In2Al2NSb3 in Amm2 by r2SCAN => V/N 28.0 Å³/atom
TiTaWAl in P4mm by PBEsol => V/N 16.1 Å³/atom
AlB3N4 in P-4m2, #115 by mBEEF => V/N 6.9 Å³/atom
TiNbHfN3 in P312, #149 by HISS => V/N 10.8 Å³/atom
Zn4YBa in Immm, #71 by PBEsol => V/N 22.8 Å³/atom
aluminum monoselenide in Immm, #71 by LDA => V/N 19.4 Å³/atom
Si4C3Ge in P-43m, #215, P = 4 GPa by WC => V/N 12.4 Å³/atom
Pd2Ta in Cmcm, #63, under biaxial strain of +1.6% in the (001) plane by LDA => V/N 15.3 Å³/atom; vs measured: unstrained Pd2Ta (Immm): volume 15.36 Å³/atom (diffraction)
HgMg3Se4 in Cmmm, #65 by r2SCAN => V/N 21.5 Å³/atom
Ga3InP2Sb2 in P-4m2, #115 by PET-OMat-S (machine-learned potential) => V/N 26.7 Å³/atom
ZnIr2V in P4/mmm, #123 by r2SCAN => V/N 13.7 Å³/atom
LaYO3 in P-6m2 by MACE-MPA-0+D3(BJ) (machine-learned potential) => V/N 20.7 Å³/atom
Pd4BaO8 in R-3m, #166 by r2SCAN => V/N 16.0 Å³/atom
beta-PtO2 in Pnnm, -1.5% uniaxial strain along [001] by WC => V/N 10.6 Å³/atom
cesium nitrite in Imm2, #44 by SevenNet-0 (machine-learned potential) => V/N 26.1 Å³/atom
SiGe in P63mc, #186, under biaxial strain of +1% in the (10-10) plane by GFN1-xTB (tight binding) => V/N 23.4 Å³/atom